Calculated properties

Pd3P2S8 (P-3m1) by GW (G0W0 from r²SCAN) -> calculated least direct gap 2.74 eV, quasiparticle weight at valence top 0.73, quasiparticle weight at conduction bottom 0.74, calculated band gap with spin-orbit coupling 2.56 eV, calculated least direct gap with spin-orbit coupling 2.72 eV [experimental value: band gap 2.12 eV]
Na2AgAs (Cmcm) by r2SCAN -> calculated least direct gap 1.03 eV
CrPaTiO6 (#163) by r²SCAN+U -> calculated least direct gap 2.08 eV, calculated band gap with spin-orbit coupling 1.99 eV
elpasolite Cs2KScCl6 (Fm-3m) by HSE06 -> calculated least direct gap 5.70 eV, calculated band gap with spin-orbit coupling 5.68 eV
BaSrAg2Sb2 (#164) by HSE06 -> calculated least direct gap 1.05 eV, calculated band gap with spin-orbit coupling 0.27 eV, calculated least direct gap with spin-orbit coupling 0.87 eV
cubic ScF3 by GW (G0W0 from r²SCAN) -> calculated least direct gap 12.22 eV, quasiparticle weight at valence top 0.78, quasiparticle weight at conduction bottom 0.82
K2Ag2PuSe4 (C2/m) by r²SCAN+rVV10 -> calculated least direct gap 0.46 eV, calculated band gap with spin-orbit coupling 0.27 eV
NaNiFeF6 (#163) by HSE06 -> calculated least direct gap 4.44 eV